Calculated properties

Q: What does HSE06@PBE give for a two-dimensional crystal of ordered In0.5GaAl0.5S3 [No. 8] (1-layer-thick film)?
A: The computed direct gap E_g,dir is 2.034 eV.

Q: What does hybrid DFT (HSE06) give for a (10-10) film of ZnTe (about 7 Å thick)?
A: The computed direct gap E_g,dir is 2.667 eV.

Q: What does GLLB-SC give for I1 Sc1 Se2 Sn1 [No. 119]?
A: The computed direct gap E_g,dir is 1.320 eV.

Q: What does HSE03 give for Al1 O6 Sc1 Y2 [No. 187]?
A: The computed direct gap E_g,dir is 4.600 eV.

Task: estimate the HSE06@PBE result for Pb1 Se1 Sn1 Te1 [No. 160].
Answer: computed direct gap E_g,dir 0.164 eV

Task: estimate the PW91 result for the (110) surface plane of Ag1 In1 S2 [No. 33] (t_film = 10.6 Å).
Answer: computed direct gap E_g,dir 0.812 eV
Experimentally, bulk Ag1 In1 S2 (Pna21) has a band gap of 1.98 eV (300 K, polarized electroreflectance).

Q: What does PBE0@PBE give for the (11-20) surface of InGaAlP3 [P3m1] (8.0 Å film)?
A: The computed direct gap E_g,dir is 3.017 eV.

Task: estimate the DFT-PBEsol result for the (001) surface plane of scheelite-type CaMoO4 (t_film = 11.6 Å).
Answer: computed direct gap E_g,dir 3.272 eV
As measured, bulk CaMoO4 (I41/a) has a band gap of 4.76 eV (single crystal, optical absorption edge).

Task: estimate the DFT (LDA) result for the (11-20) surface of HgZnTe2 [R3m] (4.4 Å film).
Answer: computed direct gap E_g,dir 1.917 eV

Q: What does DFT-PBEsol give for the (101) surface plane of Ba3 O6 Sc2 [No. 139] (t_film = 12.1 Å)?
A: The computed direct gap E_g,dir is 2.543 eV.

Task: estimate the DFT-PBE result for As1 Li3 [No. 225].
Answer: computed direct gap E_g,dir 2.259 eV

Task: estimate the HSE06@PBE result for the (100) surface of orthorhombic ZnSiN2 [Pna21] (10.5 Å film).
Answer: computed direct gap E_g,dir 3.493 eV